At the PBE+D3(BJ) level, a 2D sheet of gamma-gallium(II) selenide in R3m, #160 (1L nanosheet) shows an ionization potential of 5.8 eV. Experiment gives GaSe (phase not stated) an ionisation energy of 5.4 eV.
At the PBEsol level, the (010) surface of Ga3Al2AsSb4 in Cm (8.6 Å film) shows an ionization potential of 4.7 eV.
At the PBE+D3 level, a 2D sheet of monoclinic indium(II) selenide (number of layers: 2) shows an ionization potential of 5.5 eV.
At the PBE+D3(BJ) level, a 2D sheet of tungsten disulphide (WS2) in P63/mmc, #194 (number of layers: 2) shows an ionization potential of 5.3 eV. In experiments on WS2 (R3m), the ionisation energy is 5.74 eV (film, 1 layer).
At the PBE level, the (001) surface of Na4OBr2 in I4/mmm (21.8 Å film) shows an ionization potential of 4.0 eV.
According to PBEsol, the (11-20) surface plane of SnSiGe2 in P3m1, #156 (hydrogen-terminated film, 8.2 Å thick) has an ionization potential of 4.7 eV.
According to LDA, the (11-20) surface plane of CdZnS2 in R3m, #160 (5.9-Å-thick slab) has an ionization potential of 6.2 eV.
At the r2SCAN+D3(BJ) level, the (110) surface plane of zinc-blende cuprous chloride in F-43m, #216 (11.2-Å-thick slab) shows an ionization potential of 5.6 eV.